HfMo3Se2Te6 (P3m1), -2.4% uniaxial strain along [0001]
functional: v2-sregTM
remark: doubtful: the run may have ended in a false, metastable or unconverged electronic or spin state
mean density of states in a window of roughly ±0.4 eV centred on E_F: 0.243 states/eV per atom

C12H12Br4CuN2 (P-1), +0.8% biaxial strain in the (100) plane
functional: DFT (LDA)
remark: doubtful: a missing or small moment may come from starting with too little spin, or none
mean density of states in a window of roughly ±0.4 eV centred on E_F: 0.096 states/eV per atom

GeSi3Sn2 (P3m1)
functional: mBEEF
mean density of states in a window of roughly ±0.4 eV centred on E_F: 0.146 states/eV per atom

platinum(II,IV) oxide (Pt3O4) (Pm-3n), -1.5% uniaxial strain along [001]
functional: LAK
remark: doubtful
mean density of states in a window of roughly ±0.4 eV centred on E_F: 0.607 states/eV per atom

In6AlN3As4 (R3m)
functional: DFT-r2SCAN
mean density of states in a window of roughly ±0.4 eV centred on E_F: 0.306 states/eV per atom

NiGaSe2 (Amm2)
functional: DFT-r2SCAN
mean density of states in a window of roughly ±0.4 eV centred on E_F: 0.552 states/eV per atom
energy per atom referenced to the I-42d atomic arrangement: 13.84 meV per atom

Ga6Ta5 (Cmmm), at 5 GPa
functional: DFT-r2SCAN
mean density of states in a window of roughly ±0.4 eV centred on E_F: 0.399 states/eV per atom

CrNi2Rh (F222)
functional: DFT-r2SCAN
remark: doubtful
mean density of states in a window of roughly ±0.4 eV centred on E_F: 1.149 states/eV per atom
maximum spin magnetic moment on a single atom: 2.717 Bohr magnetons

Mo13Zr3 (Amm2), on the lattice of V3Mo13
functional: DFT-PBEsol
mean density of states in a window of roughly ±0.4 eV centred on E_F: 0.607 states/eV per atom

NbS3Se5W3 (P3m1), at 3 GPa
functional: r2SCAN+D3(BJ)
mean density of states in a window of roughly ±0.4 eV centred on E_F: 0.213 states/eV per atom

Co2FeSi (P42/mmc)
functional: DFT-PBEsol
mean density of states in a window of roughly ±0.4 eV centred on E_F: 0.798 states/eV per atom
near-E_F spin polarization: -46.87 %
maximum spin magnetic moment on a single atom: 2.708 Bohr magnetons
energy per atom referenced to the Fm-3m atomic arrangement: 51.31 meV per atom
lab value: Co2FeSi (L2_1 full Heusler, Fm-3m): ordered moment 2.6 μB (for Fe, 300 K, XMCD at L2)

CaIn8Rh2Sr (Pmm2)
functional: DFT-r2SCAN
mean density of states in a window of roughly ±0.4 eV centred on E_F: 0.264 states/eV per atom

Zr5Sb4 (P63/mcm), -3% biaxial strain in the (11-20) plane
functional: WC
mean density of states in a window of roughly ±0.4 eV centred on E_F: 0.591 states/eV per atom

Ge2Pb7Sn3 (P3m1)
functional: revTPSS
mean density of states in a window of roughly ±0.4 eV centred on E_F: 0.250 states/eV per atom

CuMnSi4V10 (I-42m)
functional: DFT-PBEsol
mean density of states in a window of roughly ±0.4 eV centred on E_F: 0.751 states/eV per atom

Ag3Au2Mg2Pd5 (Cm), at 5 GPa
functional: DFT-PBEsol
mean density of states in a window of roughly ±0.4 eV centred on E_F: 0.366 states/eV per atom